DFT results

[GFN1-xTB (tight binding)] ZrS (P4/nmm): lowest optical phonon at the zone centre (negative if imaginary) = -29.39 cm⁻¹
[r²SCAN] Sr2CaZn3 (P4/mmm): resistivity from phonons at 300 K (in the basal plane) = 24.14 μΩ cm, resistivity from phonons at 300 K (along c) = 32.09 μΩ cm, electron-phonon coupling constant λ = 0.470, electrons' mean free path at 300 K = 5.722 nm
[BEEF-vdW] silver(II) hexafluoroantimonate (AgSb2F12) (P-1): density of states within about 0.4 eV of the Fermi level = 0.269 states/eV per atom
[PBE0-1/3] ordered MgS0.8Te0.2 (I-4m2): elastic constant C33 = 63.79 GPa, elastic constant C44 = 26.50 GPa, Poisson's ratio (Hill average) = 0.347, longitudinal speed of sound in a polycrystal = 5.599 km/s, transverse speed of sound in a polycrystal = 2.711 km/s, elastic Debye temperature = 312.6 K
[PBEsol] AcLaTl2Se2S2 (P2/m): formation energy = -1.43 eV/atom
[HSE06] Lu2Pt2Al (Immm): density of states within about 0.2 eV of the Fermi level = 0.429 states/eV per atom
[Stillinger-Weber (force field)] ordered Zn0.75Hg0.25Te (R3m): volume = 29.6 Å³/atom
[HSE06] V2Ni (P-3m1): bulk modulus = 213 GPa
[PBEsol] LaRhF6 (R-3) (remark: doubtful): electron effective mass = 1.59 m_e
[PET-OMat-S (machine-learned potential)] Ta3CuAl2 (P2/m): formation energy = -0.12 eV/atom
[r²SCAN+D3(BJ)] Hf3S3Se2Te (P3m1), +2.25% biaxial strain in the (0001) plane: lowest optical phonon at the zone centre (negative if imaginary) = 17.27 cm⁻¹
[EAM (force field)] Ti2MoNi (P4/mmm): lowest optical phonon at the zone centre (negative if imaginary) = 151.4 cm⁻¹
[TM] Na2YCuI5Br (P1) (remark: doubtful: it includes the strain energy of another functional's geometry): formation energy = -1.32 eV/atom
[DD-r²SCANH] theta-alumina, at 1.5 GPa: computed band gap = 8.53 eV [experiment: Al2O3 (θ, C2/m) at ambient pressure: band gap 7.4 eV]
[PET-MAD-S 1.6 (machine-learned potential)] BaSc2ZnSe5 (I4/mcm): lowest optical phonon at the zone centre (negative if imaginary) = 33.38 cm⁻¹
[PBEsol] AuSiAs (R3m), +3% uniaxial strain along [11-20], other dimensions held: lowest optical phonon at the zone centre (negative if imaginary) = 78.89 cm⁻¹
[PBEsol] Ba2As (I4/mmm), -1.5% biaxial strain in the (100) plane: volume = 34.9 Å³/atom [experiment: unstrained Ba2As (I4/mmm): volume 38.07 Å³/atom (diffraction)]
[r²SCAN] Ti2NbCo6Ga3 (Immm): density of states within about 0.4 eV of the Fermi level = 0.386 states/eV per atom, spin polarisation near the Fermi level = 66.55 %, highest zone-centre vibration of the computed cell = 293.5 cm⁻¹, largest spin moment on one atom = 0.945 μB, energy of mixing from TiCo2Ga and NbCo2Ga in the Fm-3m structure = 3.793 meV/atom
[rVV10] MoTeS4 (P2/m), +3% biaxial strain in the (100) plane (remark: doubtful: it relaxed to a cell whose proportions differ from the given one's by over 8%; without LO-TO splitting): highest zone-center phonon = 290 cm-1
[r²SCAN] KTlGeCl6 (F-43m), on the lattice of CsKGeCl6 (remark: without LO-TO splitting): highest zone-center phonon = 304 cm-1
[N12] Zr3AlC (Pm-3m): lowest optical phonon at the zone centre (negative if imaginary) = 201.0 cm⁻¹
[r²SCAN+D3(BJ)-ATM] Ba2Mg2Al5Ga (C222): computed band gap = 0.00 eV
[HSE06] Zn2SnSe2S2 (C2): mean distance from Se to its 3 nearest neighbours = 2.495 Å, mean distance from S to its 3 nearest neighbours = 2.380 Å
[PET-MAD-S 1.6 (machine-learned potential)] ZnPbBiSb (Cc): volume = 34.3 Å³/atom
[r²SCAN+D4] Li2CuGaF6 (C2/m): lowest optical phonon at the zone centre (negative if imaginary) = 46.57 cm⁻¹, mean electronic relative permittivity = 2.282, long-wavelength refractive index (mean over directions) = 1.511
[r²SCAN] Mg2ZnO3 (P42/mmc): lattice constant a = 5.569 Å, lattice constant c = 5.590 Å, density = 3.103 g/cm³, mean distance to the nearest neighbour = 1.969 Å
[PBEsol+D3] AuIn2 (Fm-3m): volume = 22.6 Å³/atom [experiment: volume 22.91 Å³/atom (diffraction)]
[SCAN+rVV10] Tl2H2I3Br (Fmm2), +0.5% biaxial strain in the (001) plane: energy relative to the unstrained cell = 0.112 meV/atom, mean in-plane stress, positive in tension = 0.172 GPa
[HSE06] NbRh3Al2 (P4/mmm), on the lattice of NbRh3Ga2: lowest optical phonon at the zone centre (negative if imaginary) = 107.4 cm⁻¹
[PBEsol] CaRu2S5O (Cm): mean distance from O to its 2 nearest neighbours = 2.019 Å, mean distance from S to its 2 nearest neighbours = 2.280 Å
[MACE-MPA-0 (machine-learned potential)] PtCuNi2 (P4/mmm): highest zone-centre vibration of the computed cell = 258.1 cm⁻¹, energy of mixing from PtNi3 and PtCu3 in the Pm-3m structure = 37.57 meV/atom
[PBEsol] MgV2S4 (C2/m): bulk modulus = 89 GPa